Computed values

Crystal; Symmetry; Case; Functional; Remark; Result; measured
Hf2Pd; I4/mmm, No. 139; -; revPBE; -; volume per atom 20.0 A^3/atom; volume 19.48 Å³/atom (diffraction)
SiSn; P-6m2, No. 187; under biaxial strain of +1.5% in the (0001) plane; DFT (PBEsol); -; "polycrystalline shear modulus in the Voigt-Reuss-Hill approximation 35.01 GPa; Young's modulus (Voigt–Reuss–Hill average) 86.65 GPa; c11 105.3 GPa; c12 32.25 GPa; c13 22.72 GPa; c33 130.1 GPa"; -
pyrite-type FeTe2; -; -; DFT (PBEsol); doubtful; E_f -0.23 eV atom⁻¹; FeTe2 (ε, Pnnm): formation enthalpy -17.3 kcal/mol (298 K)
Zr3ScRu4; Im-3m; -; DFT (PBEsol); -; E_f -0.65 eV atom⁻¹; -